Simulation summary

With PBEsol, we obtain for TaC (space group P6₃mc) a volume of 13.7 Å³ per atom. As measured, TaC (Fm-3m) has a volume of 11.04 Å³/atom (diffraction). Calculations on Sr₂TiNbO₆ (space group P4/mmm) with PBEsol yield a volume of 12.4 Å³ per atom.